[DFT (PBEsol)] Pb3HgSnS5 in I4mm: energy of formation = -0.4 eV per atom
[DFT (LDA)] rocksalt SnSe: longitudinal speed of sound in a polycrystal = 4.111 km/s, transverse speed of sound in a polycrystal = 2.385 km/s, elastic Debye temperature = 267.3 K [experiment: SnSe (Pnma): longitudinal speed of sound = 2730 m/s (ultrasonic pulse echo), transverse speed of sound = 1250 m/s, or 1.25 km/s (ultrasonic pulse echo); SnSe (orthorhombic distorted rock salt, Pnma): Debye temperature = 188 K (300 K)]
[WC] zinc-blende AlP in F-43m, -1.6% biaxial strain in the (111) plane: mean electron mass = 0.32 electron masses
[DFT (PBE)] B1 InSe, under 1 GPa pressure: computed band gap = 0.0 eV [experiment: InSe (rhombohedral, R3m) at ambient pressure: band gap = 1.32 eV (indirect)]
[PBEsol+D3] LaAlO3 in I4/mcm: computed band gap = 3.4 eV [experiment: LaAlO3 (perovskite, R-3c): band gap = 5.6 eV]
[DFT (PBE)] Cr3Fe2NiC in Fd-3m, cubic: net moment = 0.4 μB per atom
[DFT (PBEsol)] AgCu7O4 in C2/m, +4.5% biaxial strain in the (001) plane, other dimensions held: mean distance to the nearest neighbour = 1.898 Å, shortest distance from O to its first shell of neighbours = 1.836 Å, longest distance from O to its first shell of neighbours = 1.913 Å
[PET-OMat-S (machine-learned potential)] 4H-SiC, (0001)-plane biaxial strain: +1.5%: energy relative to the unstrained cell = 8.224 meV/atom, mean in-plane stress, positive in tension = 8.099 GPa
[PET-OMAD-S (machine-learned potential)] Ti3C2Ge in P63/mmc, -2% uniaxial strain along [1-100]: energy relative to the unstrained cell = 4.236 meV/atom, uniaxial stress, positive in tension = -5.710 GPa
[DFT (LDA)] BaSrTe2O6 in Pm, monoclinic: shortest distance from O to its first shell of neighbours = 1.876 Å, longest distance from O to its first shell of neighbours = 1.923 Å
[PBE+U] Eu12Zn6Ge in Im-3, cubic: net moment = 4.8 μB per atom
[DFT (PBE)] Ca5Cr2Sb6 in Pbam, orthorhombic: net moment = 0.0 μB per atom
[hybrid DFT (HSE06)] Li2TaNbO6 in P4/m: computed band gap = 3.4 eV
[B3LYP] CoZnTe2 in P-4m2, tetragonal, (001)-plane biaxial strain: +3%: computed band gap = 2.3 eV
[MACE-MPA-0 (machine-learned potential)] TiMoN2 in P-3m1, trigonal: energy of formation = -1.0 eV per atom
[DFT (LDA)] Cd2ZnSe3 in I-4m2, tetragonal, (001)-plane biaxial strain: +2%: computed band gap = 0.5 eV [experiment: unstrained Cd2ZnSe3 (alloy, P63mc): band gap = 1.99 eV (295 K, photoluminescence)]